Simulation summary

Crystal; Symmetry; System; Method; Remark; Highest Γ-point phonon frequency [cm-1]; lab value
Co1 F4 Li1; P2_1/c, #14; -1% uniaxial strain along [100]; MACE-MPA-0 (machine-learned potential); "not the ground state; without LO-TO splitting"; 521; -
Ga1 Li1 O2; P4/mmm, #123; +1.6% uniaxial strain along [001]; LDA; without LO-TO splitting; 641; -
Mg1 O3 Zn2; P3m1, #156; -; vdW-DF-cx; without LO-TO splitting; 591; -
TaSi; P63/mmc; at 1.5 GPa; LDA; without LO-TO splitting; 477; -
hexagonal diamond Si; P63/mmc; +4.5% biaxial strain in the (0001) plane; rSCAN; without LO-TO splitting; 496; unstrained Si (4-layer polytype, P63/mmc): highest zone-centre phonon 516 cm⁻¹ (powder, Raman at room temperature)
O4 Te1 Ti1; Cmmm, #65; -; SevenNet-l3i5 (machine-learned potential); without LO-TO splitting; 626; -
Li2 Nb1 S6 Ta1; R-3, #148; -; SevenNet-l3i5 (machine-learned potential); without LO-TO splitting; 429; -
Al2 Mo1; Fm-3m, #225; -; EAM (force field); without LO-TO splitting; 178; -
LaYAl2O6; R32; -; SevenNet-0 (machine-learned potential); without LO-TO splitting; 728; -
As1 Na1 Zn1; P4/nmm, #129; +0.75% biaxial strain in the (001) plane; r2SCAN; without LO-TO splitting; 225; -
fluorite-type CoSi2; Fm-3m, #225; +2% uniaxial strain along [111]; SevenNet-0 (machine-learned potential); without LO-TO splitting; 324; -
Mo1 Sn2; I4/mmm, #139; -; MACE-MPA-0 (machine-learned potential); without LO-TO splitting; 136; -